DFT results

Task: estimate the DFT (r2SCAN) result for LuZn2In (Fm-3m).
Answer: V/N 19.1 A^3/atom

Task: estimate the DFT (r2SCAN) result for Li2AgSn2 (I41/amd).
Answer: V/N 21.0 A^3/atom

Q: What does r2SCAN+rVV10 give for CaMnSn (P4/nmm)?
A: The electron band mass is 0.63 m₀.

Task: estimate the r2SCAN+rVV10 result for BeNH (Pmn21).
Answer: volumetric mass density 1.63 g/cm^3, E_compound − E_competing phases 76 meV atom⁻¹ and E_coh 4.50 eV atom⁻¹

Task: estimate the DFT (r2SCAN) result for LaVFeB6 (Imm2).
Answer: V/N 9.7 A^3/atom

Q: What does DFT (r2SCAN) give for Na2Li2HfTe4 (C2/m)?
A: The static ε_r is 26.3.

Q: What does DFT (r2SCAN) give for La6Pd13Cd4 (Im-3m)?
A: The heat of formation is -0.79 eV atom⁻¹.

Task: estimate the a calculation of effective masses (r2SCAN on HSE06's structure, without spin-orbit coupling) result for PbGeTeO6 (P312).
Answer: smallest principal effective mass of holes 0.45 m₀, hole effective mass in the heaviest direction 0.97 m₀, splitting between the top two valence bands at the VBM 1.42 eV, minimum CB to CB+1 separation ΔE_min around the CBM 2.54 eV, smallest separation ΔE_min to the next band for near-edge hole states 1.27 eV and abs(E_c↑ − E_c↓) 0.00 eV

Task: estimate the DFT (r2SCAN) result for Zr6CoSn2 (P-62m).
Answer: V/N 21.4 A^3/atom

Q: What does DD-r2SCANH with spin-orbit coupling give for CaGa2As2 (R-3m)?
A: The calculated energy gap is 0.47 eV.

Q: What does r2SCAN+rVV10 give for Cs4MgGe3Cl12 (R3m)?
A: The frequency of the lowest Γ-point optical mode is -32 cm-1 and the maximum zone-center phonon frequency with LO-TO splitting is 318 cm-1.

Q: What does DFT (r2SCAN) give for PbS (P4/m)?
A: The net spin moment is 0.00 Bohr magnetons per atom.

Q: What does DFT (LDA) give for BHS2 (Cc)?
A: The inverse absorption coefficient α⁻¹ at 30.4 nm from time-dependent density functional theory is 164.9 nm, the inverse absorption coefficient α⁻¹ at 58.4 nm from time-dependent density functional theory is 11.3 nm, the TDDFT reflectance at 30.4 nm is 0.39 %, the TDDFT reflectance at 58.4 nm is 18.1 % and the 1/e absorption depth at 30.4 nm normalised to that at 58.4 nm is 14.6.

Task: estimate the DFT (PBEsol) result for Cs2Nb3Sn5I (P-6m2).
Answer: V/N 35.6 A^3/atom

Q: What does DFT (r2SCAN) give for β-GaS (P63/mmc)?
A: The ion-clamped dielectric constant is 5.86.
Measurements on it find an electronic permittivity of 6.54 (beta, hexagonal layered, single crystal, in the basal plane, 300 K, refractive index dispersion from transmission and reflection).

Q: What does DFT (r2SCAN) give for VMoO5(OH) (P1)?
A: The heat of formation is -2.02 eV atom⁻¹.